DFT results

## zinc-blende aluminum nitride(110) slab, 9.3 Å thick film
HSE06@PBE results
CBM depth below vacuum: 2.7 eV
measured: AlN (P63mc): electron affinity 1.9 eV

## tetragonal GeO4Si(001) slab (P-421m, tetragonal), 5.6 Å thick film
HSE06@PBE results
calculated direct band gap: 5.039 eV

## cubic chromium monosilicide(001) slab (P213, cubic), 11.4 Å thick film
PBE results
remark: doubtful
density of states within about 0.2 eV of the Fermi energy: 1.022 states/eV per atom

## monoclinic GeN4Si2(010) slab (P21/m, monoclinic), 5.9 Å thick film
PBE+D3(BJ) results
remark: doubtful: it includes the strain energy of another functional's geometry
surface energy σ: 2.6 J m⁻²

## trigonal AlGaN2(11-20) slab (P3m1, trigonal), 6.3 Å thick film
PET-MAD-S 1.6 (machine-learned potential) results
surface energy σ: 2.2 J m⁻²

## monoclinic Au2GeNa2Pb(010) slab (Cm, monoclinic), 6.9 Å thick film
PBE results
surface energy σ: 0.5 J m⁻²

## SnGeSSe3 (Pm), sheet, 2 layers
rev-vdW-DF2 results
remark: doubtful
valence band maximum below the vacuum level: 5.8 eV

## tetragonal Al2GaInN4 (P-42m, tetragonal), neutral Al-on-In antisite, simulation box of 32 atoms
PBEsol results
average outward displacement of the defect's nearest neighbors: -0.193 angstrom
greatest distance moved by any host atom: 0.193 angstrom

## wurtzite indium nitride(11-20) slab (P63mc, hexagonal), 3.6 Å thick film
r2SCAN results
surface energy σ: 1.3 J m⁻²

## Ga2Al2PSb3 (R3m), neutral P vacancy, 32-atom cell
LDA results
density of states within about 0.4 eV of the Fermi energy: 0.152 states/eV per atom

## rhombohedral Cd4SeTe3 (R3m, rhombohedral), neutral vacant Cd site (site 1 of 2), -3% biaxial strain in the (111) plane, 32-atom supercell
PW91 results
calculated largest Eg near the Fermi energy: 0.684 eV
calculated energy separation between the highest filled and lowest empty states: 0.000 eV

## CoAgGe2 (Pmc21)
PET-OMat-S (machine-learned potential) results
volume: 16 A^3/atom

## trigonal Ge6SiSn (P3m1, trigonal), substitutional Sb on the Sn site, on 1 of 4 sublattice sites
PBE results
remark: doubtful: it includes the strain energy of another functional's geometry
substitution energy: 0.3 eV

## hexagonal Co3GeSi2Ti3 (P-6, hexagonal)
PBEsol results
volume: 13 A^3/atom

## TiNbC (P3m1), neutral Nb vacancy, 27-atom cell, from the pure elements
PET-OMat-S (machine-learned potential) results
E_form: 4.2 eV

## orthorhombic MoSe4W (Pmma, orthorhombic), freestanding sheet, 1-layer-thick film
PBE+D3(BJ) results
remark: doubtful
conduction-band effective mass: 0.68 m_0

## ZrSi2N4 (Pm), O substituting for N (site 3 of 8), 6.25% O
HSE06@PBE results
calculated largest Eg near the Fermi energy: 1.686 eV
calculated energy separation between the highest filled and lowest empty states: 1.359 eV
total spin magnetic moment of the cell: 1 μB
largest local spin magnetic moment μ_spin: 0.221 μB

## In3Ga2P2As3 (R3m)
MACE-MPA-0+D3(BJ) (machine-learned potential) results
volume: 25 A^3/atom

## rhombohedral In5P3Sb2(11-20) slab (R3m, rhombohedral), 8.7 Å thick film
r2SCAN results
average distance from each atom to its closest neighbor: 2.619 angstrom
extent of the slab's atomic coordinates along the surface normal: 7.797 angstrom
shortest interatomic distance: 2.520 angstrom

## monoclinic NbPdS6Ta (Cm, monoclinic)
PBE+D3(BJ) results
density of states within about 0.2 eV of the Fermi energy: 0.154 states/eV per atom

## trigonal C3Pb3Si2 (P3m1, trigonal), freestanding sheet, thickness of 2 layers
LDA results
density of states within about 0.2 eV of the Fermi energy: 0.162 states/eV per atom

## MgZnO2 (P4/mmm)
GW (G₀W₀@PBE) results
calculated VBM–CBM gap: 3.2 eV
measured: MgZnO2 (alloy, P63mc): band gap 4.5 eV (film)

## orthorhombic BaO6SnSrTi (Pmmm, orthorhombic)
PBEsol results
ρ: 6.226 g/cm³
average distance from each atom to its closest neighbor: 2.148 angstrom
a-axis length: 4.030 angstrom
lattice parameter b: 5.669 angstrom
lattice constant c: 5.691 angstrom
mean separation ⟨d⟩ between barium and its 12 closest neighbors: 2.859 angstrom

## inverse Heusler Mn2RuSi (F-43m), (110) surface, 4.0 Å film
PBEsol results
average distance from each atom to its closest neighbor: 2.415 angstrom
extent of the slab's atomic coordinates along the surface normal: 2.424 angstrom
shortest interatomic distance: 2.372 angstrom

## trigonal CuS2Zn(11-20) slab (P3m1, trigonal), 3.8 Å thick film
PBE results
density of states within about 0.2 eV of the Fermi energy: 0.382 states/eV per atom

## triclinic CdMg2O8SnZn4 (P1, triclinic)
mBJ results
remark: doubtful
conduction-band effective mass: 0.98 m_0

## rhombohedral Al2InO6Y (R32, rhombohedral)
PBE results
remark: doubtful: the cell and its end members may not have kept one structure
ΔH_mix relative to YAlO3 (R-3c) and InAlO3 (R-3c): 12.13 meV atom⁻¹

## trigonal Cd3MgSe2Te2(11-20) slab (P3m1, trigonal), 11.3 Å thick film
PBE results
valence band maximum below the vacuum level: 5.4 eV

## high-temperature tetragonal niobium oxyphosphate, neutral vacant Nb site, 28-atom cell, chemical potentials of the pure elements
PBEsol results
E_form: 18.6 eV

## V2W3 (C2/m)
PET-OMat-S (machine-learned potential) results
K0: 246 GPa

## 4H-Ge (P63/mmc)
PBEsol results
calculated energy separation between the highest filled and lowest empty states: 0.000 eV

## tetragonal Br8Cs4FeLi (P4/mmm, tetragonal)
WC results
remark: doubtful: the moment doesn't fit the electron count, so bands are partly filled on this k-mesh
largest local spin magnetic moment μ_spin: 2.668 μB